Computed values

LDA gives a neutral As vacancy in Zr5Bi3As (P63/mcm) (36-atom cell) an electronic density of states near the Fermi level (within about 0.4 eV) of 0.623 states/eV per atom.
PBEsol predicts that N_O (4-fold site) in tetragonal O₄SiSn (P4̄2₁m) (12.5% N substitution) has a total spin moment m_s of the cell of 1 μ_B.
PBE predicts that the (101̄0) face of trigonal AgNiSn₂ (P3̄m1) (film 14.3 angstroms in thickness) has a work function of 4.23 eV.
PBE0@PBE gives the (010) face of diaspore (AlHO₂) (Pnma) (film 7.1 angstroms in thickness) an electron affinity χ of 1.87 eV.
PBE predicts that 3C-SiC (F-43m) has an atomic volume of 10.5 Å3/atom. Experimentally, it has a volume of 10.35 Å³/atom (diffraction).
PBE predicts that the (110) face of zinc-blende iron mononitride (F4̄3m) (film 6.0 angstroms in thickness) has a mean distance to the closest neighbouring atom of 1.775 Å, a slab thickness between the outermost nuclei of 4.567 Å and a shortest interatomic distance of 1.743 Å.
PBEsol gives a neutral Sn-on-C antisite (site 1 of 3) in SnC (P63mc) (36-atom cell, Sn-rich) a formation energy of 3.92 eV.
PBEsol gives the (001) surface of ZrTi2N3 (Immm) (13.9 Å film) an electronic density of states near the Fermi level (within about 0.2 eV) of 0.378 states/eV per atom.
PBE gives the (11-20) surface of Li3InGa (R3m) (11.5 Å film) a mean distance to the closest neighbouring atom of 2.750 Å, a slab thickness between the outermost nuclei of 9.966 Å and a shortest interatomic distance of 2.694 Å.
PBEsol gives S substituting for O (site 1 of 2) in MnCr2O4 (I41md) (1 in 16) an a-axis length of 5.997 Å, a c-axis length of 8.271 Å, an average nearest-neighbor distance at the 4-coordinate dopant site of 2.273 Å and a volume change per atom of 2.798 %.
PBEsol gives cubic Pb₄STe₃ (Pm3̄m) an atomic volume of 31.6 Å3/atom.
WC gives the (0001) face of hexagonal yttrium(III) oxide (P3̄m1) (film 5.9 angstroms in thickness) an ionization potential (IP) of 6.38 eV.
LDA predicts that monoclinic Cu₂Zn (C2/m) has an electronic density of states near the Fermi level (within about 0.2 eV) of 0.273 states/eV per atom.
PBE0 gives monoclinic Al₂GaN₈Nb₃ (Pm) a computed E_gap of 3.54 eV.
MACE-MPA-0 (machine-learned potential) predicts that the (100) surface of CaCoNiAs2 (I-4m2) (8.0 Å film) has an E_surf of 0.91 J/m2.
PW91 gives GeSc2S4 (I-4m2) (remark: doubtful: it includes the strain energy of another functional's geometry) a formation energy from the elements of -1.34 eV atom⁻¹.
LDA predicts that the (110) face of tetragonal Mo₄W (I4/m) (film 9.9 angstroms in thickness) has an E_surf of 3.60 J/m2.
PBE predicts that neutral P_Se in tetragonal PPbSeY (P4/mmm) (32-atom cell, μ_i = μ_i(pure element)) has a formation energy of 1.19 eV.
PBE predicts that the (11-20) surface of InYAl2N4 (P3m1) (5.1 Å film) has an E_surf of 1.16 J/m2.
PET-MAD-S 1.6+D3(BJ) (machine-learned potential) predicts that a 2D sheet of orthorhombic Sb₄Se₃Te₃ (Pmn2₁) (2-layer stack) has an energy of cleavage of 0.45 J/m2.
r2SCAN+D3(BJ) predicts that a neutral N vacancy (site 1 of 6) in In7AlN8 (Cm) (32-atom cell, from the pure elements) (remark: doubtful: it includes the strain energy of another functional's geometry) has a formation energy of 2.35 eV.
LDA gives the (100) face of orthorhombic AlAsPdTi (Pmn2₁) (film 9.0 angstroms in thickness) an electronic density of states near the Fermi level (within about 0.2 eV) of 0.780 states/eV per atom.
r2SCAN+D3(BJ) gives the (112̄0) face of rhombohedral IGZO (InGaZnO₄) (R3m) (film 6.6 angstroms in thickness) an ionization potential (IP) of 6.51 eV.
PBEsol gives Pb_In in hexagonal InSc₃ (P6₃/mmc) (25% Pb substitution) (remark: doubtful) an electronic density of states near the Fermi level (within about 0.4 eV) of 1.437 states/eV per atom.
PBEsol gives the (110) face of tetragonal C₄Hf₃Ti (P4/mmm) (film 4.5 angstroms in thickness) an E_surf of 2.01 J/m2.
PBEsol predicts that Mn_Sc (site 3 of 3) in trigonal InN₆Sc₅ (P3̄m1) (1/15 substitution) has an a-axis length of 3.173 Å, a c-axis length of 15.43 Å, an average nearest-neighbor distance at the 6-coordinate dopant site of 2.154 Å and a volume change per atom of -1.818 %.
SevenNet-0 (machine-learned potential) predicts that the (110) surface of L10 FePt (P4/mmm) (9.5 Å film) has an E_surf of 1.46 J/m2.
PBEsol gives the (11-20) surface of CaGe2 (P63mc) (6.0 Å film) an E_surf of 0.86 J/m2.
PBEsol gives the (112̄0) face of trigonal CdHgSe₂ (P3m1) (film 4.3 angstroms in thickness) an ionization potential (IP) of 5.67 eV.
PBEsol predicts that the (110) face of tetragonal Al₂CoRu (P4/mmm) (film 8.2 angstroms in thickness) has a mean distance to the closest neighbouring atom of 2.465 Å, a slab thickness between the outermost nuclei of 6.234 Å and a shortest interatomic distance of 2.396 Å.
PBEsol predicts that Zn substituting for Cu (4-fold site) in SrCu2Sb2 (Cmme) (1 in 12) has an electronic density of states near the Fermi level (within about 0.4 eV) of 0.242 states/eV per atom.
SCAN gives a sheet of AgSbBr4 (P2/m) (3 layers) an ionization potential (IP) of 6.31 eV.